{"compound": "AlBAs2", "space_group": "Cmm2", "method": "rev-vdW-DF2", "volume per atom [Å^3/atom]": 22.7}
{"compound": "Ba2ZrSnO6", "space_group": "P4/mmm", "system": "+2.4% biaxial strain in the (001) plane", "method": "DFT (PBEsol)", "lowest zone-center optical phonon frequency (negative if imaginary) [1/cm]": 71.77, "average ε_∞": 4.812, "static refractive index n(0) averaged over directions": 2.194, "linear birefringence (e-ray index minus o-ray index)": 0.007}
{"compound": "δ-WN", "space_group": "P-6m2", "system": "+1.6% uniaxial strain along [1-100]", "method": "r2SCAN meta-GGA", "calculated E_gap [eV]": 0.00}
{"compound": "ZrMnSi2", "space_group": "Immm", "method": "DFT (PBE)", "lattice parameter a [Å]": 5.151, "lattice parameter b [Å]": 7.879, "lattice parameter c [Å]": 17.29, "experimental value": "a = 5.167, b = 7.892, c = 17.324 Å (diffraction, on the paper's own axes)"}
{"compound": "WSSe", "system": "nanosheet, -0.75% in-plane biaxial strain", "method": "DFT (PBEsol)", "mean NN distance [Å]": 2.438, "thickness excluding van der Waals radii [Å]": 3.262, "shortest S–neighbor distance in the first coordination shell [Å]": 2.400, "longest S bond length in the first coordination shell [Å]": 2.400}
{"compound": "Cs2BiVO4", "space_group": "C2", "method": "DFT (PBE)", "calculated density [g cm⁻³]": 4.810, "mean NN distance [Å]": 2.196, "lattice parameter a [Å]": 8.407, "lattice parameter c [Å]": 5.811, "conventional-cell β [°]": 124.0, "average V-site bond length (4 nearest neighbors) [Å]": 1.899}
{"compound": "AlW3", "space_group": "P2/m", "method": "DFT (PBE)", "calculated density [g cm⁻³]": 15.15, "mean NN distance [Å]": 2.700, "lattice parameter a [Å]": 2.732, "lattice parameter b [Å]": 4.444, "lattice parameter c [Å]": 5.333, "conventional-cell β [°]": 101.6}
{"compound": "Ge2SbS2I3", "space_group": "Cmcm", "system": "pressure: 2 GPa", "method": "rev-vdW-DF2", "volume per atom [Å^3/atom]": 26.3}
{"compound": "ScInBN3", "space_group": "P-3m1", "method": "DFT (PBEsol)", "volume per atom [Å^3/atom]": 12.5}
{"compound": "IrPtSi2", "space_group": "P21/m", "system": "biaxially strained by +2% in the (010) plane, cell otherwise fixed", "method": "DFT-LDA", "DOS within ~0.2 eV of E_F [states/eV per atom]": 0.162, "E(ε) − E(0) [meV atom⁻¹]": 18.53, "mean in-plane stress (negative in compression) [GPa]": 9.833}
{"compound": "C15 Be2Ti", "system": "pressure: 9 GPa", "method": "r2SCAN meta-GGA", "B_0 [GPa]": 158}
{"compound": "Ta4Ge3C", "space_group": "Pm", "method": "PET-OMAD-S (machine-learned potential)", "volume per atom [Å^3/atom]": 15.8}
{"compound": "InS", "space_group": "F-43m", "method": "DFT-LDA", "remark": "doubtful: it includes the strain energy of another functional's geometry", "ΔE relative to P63/mmc [meV atom⁻¹]": 320.4}
{"compound": "ordered W0.5Mo0.5N", "space_group": "P3m1", "method": "DFT (PBEsol)", "remark": "doubtful: the average over energy may be far from the value at the Fermi level itself, and can even change the other way", "DOS within ~0.2 eV of E_F [states/eV per atom]": 0.673}
{"compound": "KNaSbNbO6", "space_group": "F-43m", "system": "(110)-plane biaxial strain: -1.5%", "method": "GW (G₀W₀@PBE)", "calculated E_gap [eV]": 4.06}
{"compound": "YSc2AlN4", "space_group": "Cm", "system": "+0.75% biaxial strain in the (100) plane", "method": "r2SCAN meta-GGA", "longest Al bond length in the first coordination shell [Å]": 2.176, "out-of-plane strain normal to (100) [%]": -0.296}